First-principles data

| Crystal | Symmetry | Theory | V/N [A^3/atom] | expt. |
|---|---|---|---|---|
| rhombohedral Pb2SeTe | R-3m | DFT-PBE | 32 | - |
| monoclinic titanium niobium tantalum oxide (TiNb2TaO8) | Pm | DFT-PBEsol | 11 | - |
| orthorhombic zirconium hafnium oxide (ZrHf3O8) | C222 | PBE+U | 14 | - |
| rhombohedral titanium bismuth ruthenium oxide (TiBiRu2O6) | R3 | DFT-PBE | 12 | - |
| trigonal Nb-Mn compound Nb2Mn | P-3m1 | SevenNet-0 (machine-learned potential) | 16 | - |
| orthorhombic zinc tin antimonide (ZnSnSb2) | Fdd2 | MACE-MPA-0+D3(BJ) (machine-learned potential) | 31 | - |
| cubic lithium barium hydride (LiBaH3) | Pm-3m | MACE-MPA-0 (machine-learned potential) | 13 | - |
| cubic InAgRbCsBr6 | F-43m | MACE-MPA-0 (machine-learned potential) | 35 | - |
| rhombohedral Ni-Cu compound NiCu3 | R-3m | EAM (force field) | 12 | - |
| tetragonal lead zirconium niobium oxide (Pb2ZrNbO6) | P4/m | DFT-PBEsol | 13 | - |
| tetragonal ZrGeO4 | I-4m2 | PET-OMat-S (machine-learned potential) | 13 | ZrGeO4 (I41/a): volume = 10.41 Å³/atom (diffraction) |
| trigonal potassium sodium antimonide (KNa5Sb2) | P3m1 | DFT-PBEsol | 31 | - |
| Ca2F3Cl | R3m | DFT-PBEsol | 17 | - |
| Mo2TeS3 | Cm | PET-OMat-S+D3(BJ) (machine-learned potential) | 19 | - |
| HfZrN2 | P4/mmm | revPBE | 12 | - |
| monoclinic Ni-Cu compound Ni3Cu | C2/m | PET-OMat-S (machine-learned potential) | 11 | - |